With VASP (HSE06, coarse mesh), we obtain for Ga2In2AsSb3 at −2% strain a radiative B coefficient of 0.496 10⁻¹⁰ cm³/s, a log10 of the direct electron-electron-hole Auger recombination coefficient of -25.87 cm⁶/s and an energy offset of the lowest satellite valley (X or L) of -0.00838 eV.

Calculations on ThPBr in Pmmn with r2SCAN+D4 yield a calculated density of 5.91 g/cm^3.

With DFT (r2SCAN), we obtain for NiDy2Si2 in Immm, #71 (remark: 4f moments left out) a max. atomic moment of 0.10 μ_B, a saturation magnetization of 0.07 T, an abs(P(E_F)) of 23 % and a min(E_non-FM) − E_FM of 7 meV per magnetic atom.

Calculations on elpasolite InKCs2F6 with hybrid DFT (HSE06) yield a calculated minimum direct band gap of 8.03 eV.

Calculations on AgScSn2S6 in C2/m with DFT (PBEsol) yield a formation energy from the elements of -0.73 eV/atom.

With DFT (r2SCAN), we obtain for Zn2ErSi2 in I4/mmm, #139 a formation energy from the elements of -0.33 eV/atom.

Calculations on YCaS2 in P4/nmm, #129 with DFT (r2SCAN) yield a total magnetic moment per atom of 0.00 μ_B/atom.

Calculations on Pt2BaSi2 in I4/mmm, #139 with DFT (r2SCAN) yield a calculated density of 8.94 g/cm^3, a cohesive energy (E_coh) of 5.40 eV/atom and a total DOS at the Fermi energy of 0.445 per eV per atom.

Calculations on Nb5Ti5Ge6 in Amm2, #38 with DFT (r2SCAN) yield a calculated density of 7.27 g/cm^3, an energy above the convex hull of competing phases of 27 meV atom⁻¹, a cohesive energy (E_coh) of 5.55 eV/atom and a total DOS at the Fermi energy of 0.68 per eV per atom.

Calculations on the (001) surface plane of LiRbO in P4/nmm, #129 with DD-RSH-CAM, with the vacuum from r2SCAN+rVV10 yield a DD-RSH-CAM ionization potential of the most stable surface of 2.18 eV and an electron affinity (EA) from the DD-RSH-CAM hybrid functional of -2.69 eV.

With learned potential, on a structure that it relaxed and DFT didn't, we obtain for the (210) surface of Heusler Co2FeGe in Fm-3m a MLIP adsorption energy E_ads of H at the MLIP-relaxed geometry of -0.80 eV, a MLIP adsorption energy E_ads of N at the MLIP-relaxed geometry of -0.80 eV and a ΔE_ads(H*) − ΔE_ads(N*) (MLFF energies, MLFF-optimised structures) of 0.00 eV.

Calculations on Zn5O2(PO4)2 in P21/c with DFT (r2SCAN) yield a total magnetic moment per atom of 0.00 μ_B/atom.

With our DFT code (r2SCAN), we obtain for WSe2:Ta ([Ta] = 10^19.85 cm⁻³, growth temperature 600 °C, anion share 0.15) (remark: in holes, at the solubility limit) a doping limit in cm⁻³ (log10) of 20.58.

Calculations on CuNdO2 in P6_3/mmc, #194 with DFT (r2SCAN) (remark: 4f levels left out) yield a calculated minimum direct band gap of 2.77 eV. Measurements on CuNdO2 (R-3m) find an optical gap of 3.14 eV (powder).

Calculations on ZnBa2F6 in Cmce, #64 with DFT (PBEsol) yield a formation energy from the elements of -3.37 eV/atom.

Calculations on F–Si(NH)–Si–Br dimers with VASP (PBE, initial state) yield a Si 2p binding energy shift of the right atom of 0.50 eV.

With DFT (r2SCAN), we obtain for BaY2Si3O10 in P21/m a calculated density of 4.27 g/cm^3, an energy above the convex hull of competing phases of -9 meV atom⁻¹ and a cohesive energy (E_coh) of 6.73 eV/atom.

With DFT (PBE), we obtain for Nb2Y3Si3 in P6_3/mcm, #193 a calculated density of 5.48 g/cm^3, an energy above the convex hull of competing phases of 72 meV atom⁻¹, a cohesive energy (E_coh) of 5.67 eV/atom and a total DOS at the Fermi energy of 0.63 per eV per atom.

Calculations on Sc6TeO12 in R-3 with DFT (r2SCAN) yield a total magnetic moment per atom of 0.00 μ_B/atom.

With DFT (r2SCAN), we obtain for Cs2Ag3TeBr3 in P21 a total magnetic moment per atom of 0.00 μ_B/atom.

With VASP (PBE, rigid bands), we obtain for H|Si4|H at −2.5% strain with 22×10¹² electrons per cm² an energy-gap Stark shift of -27 meV, a V_g of 2.72 V and a gate-stack CET of 1.74 nm.

Calculations on sinoite (disilicon dinitride oxide) with DFT (r2SCAN) yield a calculated density of 2.80 g/cm^3, an energy above the convex hull of competing phases of -26 meV atom⁻¹ and a cohesive energy (E_coh) of 6.18 eV/atom. As measured, Si2ON2 (Cmc21) has a density of 2.8 g/cm³ (theoretical (fully dense) density).

With r2SCAN+rVV10, we obtain for Zr11Te8 in C2/m, #12 a total magnetic moment per atom of 0.00 μ_B/atom.

With DFT (r2SCAN), we obtain for Zr2Mg6H in P3m1, #156 (remark: the magnetic order is undecided) a total magnetic moment per atom of 0.00 μ_B/atom.